DFT results

## TiIrCu (space group Cmcm, No. 63)
PBEsol results
mean atomic volume: 13.7 Å³/atom

## Ba₂MgCdAu₄Zn₂ (space group C222, No. 21)
r²SCAN results
mean atomic volume: 24.1 Å³/atom

## SnGe3 (space group R3m), +1% biaxial strain in the (0001) plane
GFN1-xTB (tight binding) results
mean atomic volume: 26.5 Å³/atom

## HfRuIrAl (space group F-43m)
WC results
mean atomic volume: 15.2 Å³/atom

## Hf₂RhCu₃ (space group P4mm, No. 99), under 8 GPa pressure
PET-OMat-S (machine-learned potential) results
mean atomic volume: 14.7 Å³/atom

## Mn₂CoSn (space group F4̄3m, No. 216), uniaxial strain ε = +1.2% along [111]
PBEsol results
remark: doubtful
mean atomic volume: 13.0 Å³/atom

## MgHf2Pt2 (space group Immm)
PBEsol results
mean atomic volume: 18.3 Å³/atom

## Zr₄B₂TeSe (space group P6̄m2, No. 187)
HISS results
mean atomic volume: 18.2 Å³/atom

## CsTlTiF₆ (space group P312, No. 149)
vdW-DF3-opt2 results
mean atomic volume: 21.5 Å³/atom

## iron(III) niobate (space group Cmmm, No. 65)
MACE-MPA-0 (machine-learned potential) results
remark: not the ground state
mean atomic volume: 11.5 Å³/atom
experiment: FeNbO4 (P2/c): volume 10.82 Å³/atom (diffraction)

## CaIr₂SiGe (space group I4mm, No. 107), -1% biaxial strain parallel to (100)
LDA results
mean atomic volume: 16.5 Å³/atom

## KTaAs₂ (space group I4̄2d, No. 122)
r²SCAN results
mean atomic volume: 33.7 Å³/atom

## Na₂CdSnS₄ (space group I4̄, No. 82)
LDA results
mean atomic volume: 25.3 Å³/atom

## Hf₂MoSb (space group P4/mmm, No. 123)
TPSS results
mean atomic volume: 19.6 Å³/atom

## MgLa₂ZrO (space group P4/mmm, No. 123)
PBEsol results
mean atomic volume: 23.1 Å³/atom

## Ba3Hf2ZrO9 (space group Cmmm)
r²SCAN results
mean atomic volume: 14.7 Å³/atom